Computed values

Q: What does DFT-PBEsol give for trigonal MgZnTe<sub>2</sub> (No. 156)?
A: The calculated bandgap is 1.38 eV.

Q: What does optB88-vdW give for monoclinic W<sub>2</sub>Mo<sub>2</sub>S<sub>3</sub>Te<sub>5</sub> (No. 6) (-0.75% axial strain in the [100] direction)?
A: The m<sub>e</sub>* is 0.74 m_0.

Q: What does MACE-MPA-0 (machine-learned potential) give for Cu2SSe (P3m1) (remark: without LO-TO splitting)?
A: The top zone-centre optical mode is 283 1/cm.

Q: What does DFT-PBE give for monoclinic RuPdNi<sub>2</sub>Ge<sub>4</sub> (No. 6)?
A: The minimum first-shell distance around Ru is 2.390 angstrom and the longest Ru–neighbour distance in the first coordination sphere is 2.568 angstrom.

Q: What does DFT-PBE give for monoclinic BaPbTi<sub>2</sub>O<sub>6</sub> (No. 8)?
A: The ΔH<sub>f</sub> is -2.71 eV per atom.

Task: estimate the MACE-MPA-0 (machine-learned potential) result for cubic Fe<sub>3</sub>AlH (No. 221).
Answer: cell volume per atom 9.8 Å³ per atom

Task: estimate the HSE06@PBE result for monoclinic Zn<sub>3</sub>In<sub>2</sub>Si<sub>3</sub>N<sub>8</sub> (No. 6) (-1.5% axial strain in the [100] direction).
Answer: calculated min. direct gap 2.034 eV

Task: estimate the DFT-PBE result for double perovskite Ba<sub>2</sub>LaIrO<sub>6</sub> (No. 148).
Answer: cell volume per atom 16.0 Å³ per atom

Task: estimate the DFT-r2SCAN result for PdSn4 (Ccce) (on the lattice of AuSn4) (remark: doubtful).
Answer: electronic density of states near the Fermi level (within about 0.2 eV) 0.416 states/eV per atom

Task: estimate the DFT-r2SCAN result for trigonal CaZn<sub>2</sub>Sb<sub>2</sub> (No. 164) (2 GPa).
Answer: volume change -3.672 %

Task: estimate the DFT-PBEsol result for tetragonal VHfCN (No. 123) (remark: doubtful).
Answer: maximum local spin moment 0.003 μB

Q: What does DFT-PBE give for rhombohedral CoPd (No. 166) (biaxial ε<sub>∥</sub> = -0.75%, (10-10) plane)?
A: The cell volume per atom is 13.3 Å³ per atom.

Task: estimate the DFT-PBE result for rhombohedral Ge<sub>3</sub>C (No. 160).
Answer: ΔH<sub>f</sub> 0.56 eV per atom

Task: estimate the PET-MAD-S 1.6 (machine-learned potential) result for hexagonal TiNbAlC (No. 187) (+1% axial strain in the [0001] direction) (remark: without LO-TO splitting).
Answer: top zone-centre optical mode 652 1/cm

Q: What does CHGNet 0.3.0 (machine-learned potential) give for trigonal MgCd (No. 156) ((0001) biaxial strain, ε<sub>∥</sub> = +4.5%, ε<sub>⊥</sub> = 0)?
A: The energy relative to the unstrained structure is 18.29 meV atom⁻¹ and the average in-plane stress (σ<sub>xx</sub> + σ<sub>yy</sub>)/2 (tensile > 0) is 2.506 GPa.

Task: estimate the DFT-HSE06 result for marcasite-type RuSb<sub>2</sub> (No. 58).
Answer: calculated bandgap 0.57 eV
Measurements on it find a band gap of 0.33 eV (electrical transport).